* NaC6 (P6/mmm): r2SCAN E_f 0.0 eV atom⁻¹
* Ge3 O8 Ti1 (P2_1/c, monoclinic): r2SCAN E_f -2.2 eV atom⁻¹
* As4 B1 F4 O6 Rb1 (F-43m, cubic): r2SCAN E_f -1.9 eV atom⁻¹
* CeOs2B2 (Fddd): r2SCAN E_f -0.5 eV atom⁻¹
* Au1 In1 (Fm-3m, cubic): r2SCAN E_f -0.2 eV atom⁻¹; vs lab value: Au1 In1 (phase not stated): formation enthalpy = -10.8 kcal/mol (298.15 K)
* YFe11Si (Imm2): PBEsol E_f -0.1 eV atom⁻¹
* Co1 Ni1 O4 Si1 (Imma, orthorhombic): r²SCAN+U E_f -2.0 eV atom⁻¹
* SbAsOSeS (P21/c): r²SCAN+D4 E_f -0.5 eV atom⁻¹
* Ba5 O15 Ta4 (P6_3mc, hexagonal): HSE06 E_f -3.1 eV atom⁻¹
* Cd1 Sn4 Te5 (I4/m, tetragonal): r²SCAN+rVV10 E_f -0.3 eV atom⁻¹
* In1 P1 S4 (I-4, tetragonal): HSE06 E_f -0.5 eV atom⁻¹
* In1 Ru2 Ta1 (Fm-3m, cubic): r2SCAN E_f -0.4 eV atom⁻¹
* Li1 N3 Ta2 (C2/m, monoclinic): r2SCAN E_f -1.3 eV atom⁻¹
* Ga1 Ni2 Si3 (R-3m, rhombohedral): r2SCAN E_f -0.4 eV atom⁻¹
* Ag16 Au1 O48 Ta15 (R-3, rhombohedral): r²SCANh E_f -2.1 eV atom⁻¹
* C2 Cd1 V4 (P-3m1, trigonal): r2SCAN E_f -0.5 eV atom⁻¹
* Co17 Ir3 Th4 (P-62m, hexagonal): r2SCAN E_f -0.2 eV atom⁻¹
* Ag3 In1 S6 Sb2 (R3, rhombohedral): r²SCAN+rVV10 E_f -0.3 eV atom⁻¹
* Ca2 Ni1 O9 V2 (P-1, triclinic): r²SCAN+U E_f -2.4 eV atom⁻¹
* Ag1 F5 Ge1 (C2/c, monoclinic): r2SCAN E_f -2.3 eV atom⁻¹
* Pd4Al (I4/m): r2SCAN E_f -0.5 eV atom⁻¹
* As4 Ge1 Li1 Si3 (Pbam, orthorhombic): r²SCAN+rVV10 E_f -0.2 eV atom⁻¹
* As1 Sb1 Sr3 (Pnma, orthorhombic): r²SCAN+rVV10 E_f -1.3 eV atom⁻¹
* strontium tungsten oxide (P4/nbm, tetragonal): r2SCAN E_f -2.8 eV atom⁻¹; vs lab value: SrWO4 (I41/a): formation enthalpy = -1639 kJ/mol (298 K, Barin's thermochemical tables)